Simulation summary

CoNi₅ (space group #189), cell parameters taken from CoPd₅ | PBEsol | lowest zone-center optical phonon frequency (negative if imaginary): 69.81 cm⁻¹
VAu₄ (space group #139), +3% biaxial strain in (001), no Poisson relaxation | LDA | density of states within about 0.2 eV of the Fermi energy: 0.670 states/eV per atom | strain energy per atom: 33.23 meV per atom | average of the two in-plane principal stresses (tension taken as positive): 10.58 GPa
WRu₂Ag (space group #40) | r²SCAN+SOC | heat of formation: 0.36 eV/atom
CsCoS₂ (space group #71), uniaxial [001] strain of -3.6% | HSE06 | largest local magnetic moment (spin contribution): 2.751 μ_B | strain energy per atom: 2.376 meV per atom | uniaxial stress (+ tensile, − compressive): -0.709 GPa
Ba3Lu4O9 (space group R3), -2.4% biaxial strain in the (10-10) plane | r2SCAN | static dielectric constant: 21.3
Sr₂CdP₂ (space group #36) | optB88-vdW | cell volume per atom: 27.4 Å³/atom
Y6Cr2InN3 (space group C2/m) | PBEsol (remark: not the ground state) | heat of formation: -0.68 eV/atom
zinc(II) selenide (space group #156) | r2SCAN (remark: without LO-TO splitting) | ω_max(Γ): 247 cm⁻¹; vs expt.: ZnSe (zinc blende, F-43m): highest zone-centre phonon 205 cm⁻¹ (powder, 300 K, Raman scattering)
4H-silicon carbide | HSE06 | calculated direct band gap: 4.405 eV; vs expt.: SiC (3C, F-43m): smallest direct gap 6.0 eV (298 K)
ScZrSnN (space group #164), cell parameters taken from ScTiSnN | r2SCAN | average nearest-neighbor distance: 2.391 Å | mean distance d_avg of the 3 nearest atoms from the Zr site: 2.234 Å
CdAg₂ZrS₄ (space group #82) | RPA@r²SCAN | heat of formation: -0.85 eV/atom
BaSr₂MgAg₂ (space group #107) | r²SCAN+SOC | cell volume per atom: 33.4 Å³/atom
In₅AsSb₄ (space group #82) | HSE06 | cell volume per atom: 33.6 Å³/atom
Pt₂IrZn (space group #65) | HSE06 | density of states within about 0.2 eV of the Fermi energy: 0.523 states/eV per atom | Fermi velocity averaged over the Fermi surface: 6.736 10⁵ m/s | arithmetic mean of the Voigt and Reuss shear moduli: 117.8 GPa | E_VRH: 307.4 GPa | VRH Poisson's ratio: 0.304 | isotropic aggregate VP: 4.740 km s⁻¹
Ta2AlSn3 (space group Fmm2) | HSE06 | density of states within about 0.4 eV of the Fermi energy: 0.399 states/eV per atom | arithmetic mean of the Voigt and Reuss shear moduli: 55.90 GPa | E_VRH: 141.1 GPa | Γ-point frequency of the computational cell's topmost phonon branch: 304.1 cm⁻¹ | VRH Poisson's ratio: 0.262 | isotropic aggregate VP: 4.298 km s⁻¹
Rh₇Ga (space group #225) | r2SCAN | cell volume per atom: 13.7 Å³/atom
Ba₃GeS₂O₃ (space group #160) | r²SCAN+D3(BJ) | mean high-frequency relative permittivity: 3.886 | polarization-averaged long-wavelength refractive index: 1.971 | double refraction (ne − no): 0.141
MgZnSe2 (space group R-3m) | HISS | elastic stiffness constant C33: 143.0 GPa | elastic stiffness constant C44: 26.72 GPa | VRH Poisson's ratio: 0.333 | isotropic aggregate VP: 4.640 km s⁻¹ | shear sound speed (polycrystalline): 2.324 km s⁻¹ | elastic-constant Debye temperature TD: 288.1 K
indium (space group #139), +2% strain along [001], no Poisson relaxation | PBEsol | phonon-limited basal-plane resistivity at room temperature: 8.216 uOhm cm | phonon-limited resistivity along the c axis at room temperature: 8.151 uOhm cm | electron-phonon interaction constant lambda: 0.892 | electronic MFP λe (T = 300 K): 9.486 nm; vs expt.: unstrained In (I4/mmm): resistivity 8.33 μΩ cm (in the basal plane, 298 K), electron–phonon coupling constant 0.805 (tunnelling); unstrained In (tetragonal, I4/mmm): resistivity 8 μΩ cm (single crystal, along c, 298 K)
PtCuNi2 (space group P4/mmm) | r2SCAN | cell volume per atom: 12.1 Å³/atom
Fe₃N₂ (space group #139) | BEEF-vdW (remark: not the ground state) | density of states within about 0.4 eV of the Fermi energy: 1.096 states/eV per atom | largest local magnetic moment (spin contribution): 2.508 μ_B
HfPtSe₂Te₂ (space group #8) | r2SCAN | density of states within about 0.4 eV of the Fermi energy: 0.159 states/eV per atom
Ra₂YBiO₆ (space group #12) | v2-sregTM | calculated bandgap: 2.37 eV
SnTaNbO₆ (space group #8), -1% (001) biaxial strain | SevenNet-l3i5 (machine-learned potential) (remark: without LO-TO splitting) | ω_max(Γ): 800 cm⁻¹
Co₃InN (space group #221) | r2SCAN | cell volume per atom: 11.2 Å³/atom
MoW2Rh5 (space group Amm2) | PBEsol | cell volume per atom: 14.1 Å³/atom
tin ditelluride (space group #164) | RPA@PBEsol (remark: doubtful: it includes the strain energy of another functional's geometry) | heat of formation: -0.09 eV/atom
SrTaNO₂ (space group #99) | PBEsol (remark: doubtful) | static dielectric constant: 49.8; vs expt.: SrTaNO2 (alloy, I4/mcm): static permittivity 80 (film, capacitance)
GaNbO4 (space group I-4), -1% uniaxial strain along [110] | r2SCAN (remark: without LO-TO splitting) | ω_max(Γ): 1032 cm⁻¹
Ag₂H₆As₂IBr (space group #6) | PBEsol | heat of formation: -0.08 eV/atom
MgHg2ZnTe4 (space group R3m) | r2SCAN | a: 4.552 Å | unit-cell edge length c: 44.55 Å | ρ_calc: 6.240 g cm⁻³ | average nearest-neighbor distance: 2.756 Å
Ni5Al4Si (space group P4/mmm) | r2SCAN | bulk modulus B0: 183 GPa